Simulation summary

- triclinic Ga<sub>2</sub>Mg<sub>4</sub>Ag<sub>2</sub>Se<sub>3</sub>S<sub>5</sub> (No. 1): r²SCAN electron effective mass 0.22 electron masses
- tetragonal ScSbO<sub>4</sub> (No. 82), substitutional Lu impurity at the Sc site, substitution level 1/8: PBE (remark: doubtful: it includes the strain energy of another functional's geometry) substitution energy 0.0 eV
- WS<sub>2</sub> (tungsten disulfide), 2D form: PBE electron affinity 3.9 eV
- trigonal indium aluminum phosphide InAlP<sub>2</sub> (No. 156), substitutional Zn impurity at the Al site (site 1 of 3), 16.7% Zn substitution: PBEsol lattice constant a 4.005 Å, lattice constant c 19.62 Å, mean distance from the doped site to its 4 nearest neighbours 2.388 Å, change in volume per atom -0.504 %
- monoclinic hafnium vanadium oxide Hf<sub>3</sub>VO<sub>8</sub> (No. 8): PBE density 7.058 g/cm³, mean distance to the nearest neighbour 1.940 Å, lattice constant a 12.98 Å, lattice constant b 3.939 Å, lattice constant c 6.867 Å, β of the conventional cell 106.9 °
- WZ aluminum arsenide, substitutional Te impurity at the As site, substitution level 1/18: PBEsol lattice constant a 4.052 Å, lattice constant c 6.540 Å, mean distance from the doped site to its 4 nearest neighbours 2.693 Å, change in volume per atom 1.454 %
- hexagonal intermetallic Ac<sub>3</sub>In (No. 194), neutral In-site vacancy, calculated in a cell of 24 atoms: r²SCAN density of states within about 0.4 eV of the Fermi level 1.189 states/eV per atom
- orthorhombic silver gold telluride AgAuTe (No. 63), (100) slab, 8.8-Å-thick slab: PBEsol mean distance to the nearest neighbour 2.670 Å, distance between the film's outermost nuclei 7.403 Å, shortest distance between two atoms 2.604 Å
- BiI<sub>3</sub> (bismuth triiodide), 2D form: HSE06 ionization energy 7.0 eV
- HfScW2V2 (Imm2): PET-MAD-S 1.6 (machine-learned potential) shear modulus (Hill average) 62.92 GPa, Young's modulus (Hill average) 165.7 GPa, highest zone-centre vibration of the computed cell 303.9 cm⁻¹, Poisson's ratio (Hill average) 0.317, longitudinal speed of sound in a polycrystal 4.608 km/s, transverse speed of sound in a polycrystal 2.386 km/s
- rhombohedral PbBr<sub>2</sub> (lead bromide) (No. 166), 2D form, 1-layer: PET-MAD-S 1.6 (machine-learned potential) (remark: doubtful: it includes the strain energy of another functional's geometry) formation energy -1.2 eV per atom
- rhombohedral ZnMgSi<sub>2</sub>O<sub>6</sub> (No. 146): MACE-MPA-0 (machine-learned potential) shear modulus (Hill average) 89.52 GPa, Young's modulus (Hill average) 230.1 GPa, elastic constant C11 392.2 GPa, elastic constant C12 142.0 GPa, elastic constant C13 71.85 GPa, elastic constant C33 288.1 GPa
- rhombohedral SiC (silicon carbide) (No. 166), (11-20) slab, 10.8-Å-thick slab: PBE surface energy 2.4 J/m²; vs lab value: SiC (phase not stated): mean surface energy = 2.8 J/m² (ceramic)
- ScYO3 (C2/m), (100) surface, 17.5 Å film: PBEsol mean distance to the nearest neighbour 2.107 Å, distance between the film's outermost nuclei 15.92 Å, shortest distance between two atoms 1.959 Å
- hexagonal intermetallic ScCd<sub>3</sub> (No. 194): PBEsol density of states within about 0.4 eV of the Fermi level 0.567 states/eV per atom
- hexagonal NbSe<sub>2</sub> (niobium diselenide) (No. 194), 2D form, 3L: LDA work function 5.9 eV; vs lab value: NbSe2 (P63/mmc): work function = 5.9 eV
- GeSiN2O (Cc), (010) surface, 5.6 Å film: HSE06@PBE ionization energy 7.2 eV
- monoclinic GaAl<sub>2</sub>In<sub>3</sub>P<sub>3</sub>As<sub>3</sub> (No. 8), (010) slab, 6.1-Å-thick slab: MS2 electron affinity 4.8 eV
- tetragonal KAuF<sub>4</sub> (potassium tetrafluoroaurate) (No. 140), neutral F-site vacancy, calculated in a cell of 24 atoms: PBE net spin moment of the cell 1 μB, largest spin moment on one atom 0.368 μB
- orthorhombic tantalum tungsten molybdenum silicide TaWMoSi<sub>6</sub> (No. 42), neutral Si-site vacancy (next to 1 Mo, 5 Si, 3 Ta and 1 W), calculated in a cell of 27 atoms: rSCAN (remark: doubtful: the average over energy may be far from the value at the Fermi level itself, and can even change the other way) density of states within about 0.4 eV of the Fermi level 0.343 states/eV per atom
- WMoGe2Si2 (Amm2): r²SCAN+SOC (remark: doubtful: it includes the strain energy of another functional's geometry) formation energy -0.1 eV per atom
- tetragonal yttrium platinum silicide YPt<sub>2</sub>Si<sub>2</sub> (No. 129): PBE density of states within about 0.2 eV of the Fermi level 0.489 states/eV per atom
- rutile germanium dioxide (No. 136), (100) slab, 11.2-Å-thick slab: PW91 (remark: doubtful: it includes the strain energy of another functional's geometry) surface energy 0.8 J/m²
- rhombohedral ZnBe<sub>3</sub>SSe<sub>3</sub> (No. 160): r²SCAN+rVV10 formation energy -1.0 eV per atom